First-principles data

When unstrained Nb3B4 (Immm) is measured, the volume is 10.97 Å³/atom (diffraction). At the GGA-PBEsol level, Nb3B4 (niobium boride) (#71) ((100) biaxial strain, ε = -2.4%) shows a volume of 9.9 Å³/atom.
According to r2SCAN meta-GGA, SrClBr (P21/m) has a volume of 32.9 Å³/atom.
According to GGA-PBEsol, ordered NaBa0.5Sr0.5As (#115) has a volume of 32.1 Å³/atom.
According to GGA-PBEsol, intermetallic Ca2CuGa (#225) has a volume of 22.5 Å³/atom.
According to HSE06 hybrid DFT, Rh4SiP (#166) has a volume of 13.9 Å³/atom.
At the MACE-MPA-0 (machine-learned potential) level, ordered MgSe0.6Te0.4 (#160) shows a volume of 29.9 Å³/atom.
According to SOGGA11, intermetallic CuRhPt2Al4 (#99) has a volume of 14.1 Å³/atom.
In experiments on unstrained As2Te3 (C2/m), the volume is 28.45 Å³/atom (diffraction). At the HSE06+D3 level, alpha-As2Te3 ((001) biaxial strain, ε = -2%) shows a volume of 27.8 Å³/atom.